Computed values

* orthorhombic barium bromide (space group Pnma): PET-OMat (a learned potential that was trained on PBE), at its own relaxed structure and not DFT's V/N 35.9 Å^3/atom [expt.: volume 33.90 Å³/atom (diffraction)]
* intermetallic LaAl (space group Cmcm): DFT (r2SCAN) V/N 26.6 Å^3/atom
* PbSiO3 (space group P2/c): PET-OMat (a learned potential that was trained on PBE), at its own relaxed structure and not DFT's V/N 15.7 Å^3/atom [expt.: volume 14.79 Å³/atom (diffraction)]
* molybdenum sesquisulfide (space group P2$_{1}$/m): r2SCANh V/N 16.6 Å^3/atom [expt.: volume 16.48 Å³/atom (diffraction)]
* Sr2Nb2O7 (space group Cmc21): PBE0 V/N 13.9 Å^3/atom [expt.: volume 13.58 Å³/atom (diffraction)]
* skutterudite cobalt triarsenide: revPBE+D3 V/N 16.8 Å^3/atom [expt.: volume 17.20 Å³/atom (diffraction)]
* Cu3Mg(OH)6Cl2 (space group P-3m1): DFT-PBEsol V/N 10.6 Å^3/atom [expt.: volume 10.88 Å³/atom (293 K, diffraction)]
* potassium hydroxide (space group P2$_{1}$/c): optB86b-vdW V/N 13.5 Å^3/atom [expt.: volume 14.04 Å³/atom (diffraction)]
* La10OSe14 (space group I41/acd): optB88-vdW V/N 27.0 Å^3/atom [expt.: volume 26.70 Å³/atom (293 K, diffraction)]
* rock-salt TaC (space group Fm-3m): SCAN V/N 11.0 Å^3/atom [expt.: volume 11.04 Å³/atom (diffraction)]
* intermetallic TiCoSn (space group F$\bar{4}$3m): rev-vdW-DF2 V/N 17.2 Å^3/atom [expt.: volume 18.08 Å³/atom (diffraction)]
* potassium trihydrogen selenite (space group Pbcn): DFT (r2SCAN) V/N 13.2 Å^3/atom
* orthorhombic perovskite samarium orthoferrite: BEEF-vdW V/N 12.0 Å^3/atom [expt.: volume 11.64 Å³/atom (296 K, diffraction)]
* NdAlGe (space group I41md): vdW-DF-cx V/N 21.8 Å^3/atom
* intermetallic RhGa$_{3}$ (space group P4$_{2}$/mnm): r2SCAN0 V/N 16.9 Å^3/atom [expt.: RhGa3 (Cmc21): volume 15.56 Å³/atom (diffraction)]
* CoFe2O4 (space group Imma): r2SCANh V/N 10.4 Å^3/atom